Calculated properties

Li8HfO6 [No. 148] (external pressure of 9 GPa) was studied in HSE06@PBE, where its theoretical lowest direct band-gap energy E_dir equals 7.793 eV. CsSnBr2I [No. 38] was studied in DFT-PBE (remark: doubtful: the gap is so narrow that the bands may be crossed or inverted), where its theoretical lowest direct band-gap energy E_dir equals 0.084 eV. In experiments on CsSnBr2I (alloy, Pm-3m), the band gap is 1.62 eV (diffuse reflectance). MgCd2HgTe4 [Pm] (-2.25% uniaxial strain along [010], other dimensions held) was studied in PBE+D3(BJ), where its theoretical lowest direct band-gap energy E_dir equals 0.843 eV. GeC (germanium carbide) [No. 156] was studied in r2SCAN+SOC, where its theoretical lowest direct band-gap energy E_dir equals 3.510 eV. Zn4S3Se [No. 6] was studied in HSEsol, where its theoretical lowest direct band-gap energy E_dir equals 2.879 eV. Within DFT-PBE, InAlO3 [No. 146] ((0001) in-plane biaxial strain of +2.25%) is found to have a theoretical lowest direct band-gap energy E_dir of 2.203 eV. Sr2Mg3As2O2 [No. 139] was studied in DFT-PBE, where its theoretical lowest direct band-gap energy E_dir equals 1.374 eV. MgIn2TiN4 [P-6m2] was studied in DFT-r2SCAN, where its theoretical lowest direct band-gap energy E_dir equals 0.892 eV. HgZnTe2 [No. 115] was studied in DFT-PBEsol (remark: doubtful: the gap is so narrow that the bands may be crossed or inverted), where its theoretical lowest direct band-gap energy E_dir equals 0.138 eV. Within DFT-PBEsol, zinc-blende SnC [F-43m] (-1.6% uniaxial strain along [110]) is found to have a theoretical lowest direct band-gap energy E_dir of 0.760 eV. Within GW (G0W0 from PBEsol), ScGaN2 [P-4m2] (+1.5% uniaxial strain along [100]) is found to have a theoretical lowest direct band-gap energy E_dir of 3.682 eV. InGa2AlSb4 [R3m] (+3% biaxial strain in the (0001) plane, other dimensions held) was studied in DFT-r2SCAN (remark: doubtful: the gap is so narrow that the bands may be crossed or inverted), where its theoretical lowest direct band-gap energy E_dir equals 0.095 eV. Within SCAN, ScAlO3 [R-3c] (at 2 GPa) is found to have a theoretical lowest direct band-gap energy E_dir of 4.502 eV. Within HSEsol, wurtzite SiGe is found to have a theoretical lowest direct band-gap energy E_dir of 0.976 eV. Na3VO4 [I-42m] was studied in DFT-HSE06, where its theoretical lowest direct band-gap energy E_dir equals 5.624 eV. zinc-blende carborundum ((001) in-plane biaxial strain of -2%) was studied in GW (G0W0 from PBE), where its theoretical lowest direct band-gap energy E_dir equals 5.596 eV. Measurements on unstrained SiC (cubic, F-43m) find a smallest direct gap of 6.0 eV (300 K). Within HSE06@PBE, MgZn3O4 [No. 156] ((0001) in-plane biaxial strain of +1.5%) is found to have a theoretical lowest direct band-gap energy E_dir of 2.803 eV. Experiment gives MgZn3O4 (alloy, P63mc) a band gap of 3.83 eV (film, optical absorption). AlB5N6 [Amm2] was studied in GFN1-xTB (tight binding) (remark: doubtful: it relaxed to a cell whose proportions differ from the given one's by over 8%), where its theoretical lowest direct band-gap energy E_dir equals 1.792 eV. Sn3PtS6Se2 [No. 8] (external pressure of 1 GPa) was studied in GW (G0W0 from PBE), where its theoretical lowest direct band-gap energy E_dir equals 1.271 eV. Within r2SCAN+D3(BJ), cristobalite-like boron orthophosphate ((001) in-plane biaxial strain of +2.25%) is found to have a theoretical lowest direct band-gap energy E_dir of 8.398 eV. BiAlO3 [No. 160] was studied in PW91, where its theoretical lowest direct band-gap energy E_dir equals 3.028 eV. Li5TiP3 [No. 15] was studied in HSEsol, where its theoretical lowest direct band-gap energy E_dir equals 1.454 eV. Within PBE0, cubic SrTiO3 [Pm-3m] (+1.2% uniaxial strain along [111]) is found to have a theoretical lowest direct band-gap energy E_dir of 4.347 eV. As measured, unstrained SrTiO3 (cubic perovskite, Pm-3m) has a smallest direct gap of 3.77 eV (single crystal, 300 K, spectroscopic ellipsometry). GaAs (gallium monoarsenide) [No. 216] (lattice parameters set to GaP values) was studied in DFT-HSE06, where its theoretical lowest direct band-gap energy E_dir equals 2.200 eV. In experiments on unstrained GaAs (zincblende, F-43m), the band gap is 1.4 eV. MgZnO2 [No. 166] was studied in HSE06+D3(BJ), where its theoretical lowest direct band-gap energy E_dir equals 4.050 eV. Experiment gives MgZnO2 (alloy, P63mc) a band gap of 4.5 eV (film). Within PBE+D3(BJ), Cs3HI2 [No. 123] is found to have a theoretical lowest direct band-gap energy E_dir of 3.022 eV. Within vdW-DF-cx, Pb4Sb2S5Te2 [R-3m] (-2.4% uniaxial strain along [1-100]) is found to have a theoretical lowest direct band-gap energy E_dir of 0.256 eV. InGaN2 [No. 156] (-0.5% [11-20] uniaxial strain) was studied in HSE06@PBE, where its theoretical lowest direct band-gap energy E_dir equals 1.343 eV. When In0.5Ga0.5N (alloy, wurtzite, P63mc) is measured, the band gap is 1.75 eV (film, 295 K, optical absorption). Within DFT-PBEsol, MgCd2ZnO4 [No. 6] is found to have a theoretical lowest direct band-gap energy E_dir of 0.488 eV. K2TaNbO6 [No. 6] was studied in HSE06@PBE, where its theoretical lowest direct band-gap energy E_dir equals 4.122 eV. TiSiC2 [No. 156] ((0001) in-plane biaxial strain of +1%) was studied in GW (G0W0 from PBEsol), where its theoretical lowest direct band-gap energy E_dir equals 1.804 eV. Within DFT-PBE, MgSnO2 [P4/nmm] is found to have a theoretical lowest direct band-gap energy E_dir of 1.843 eV.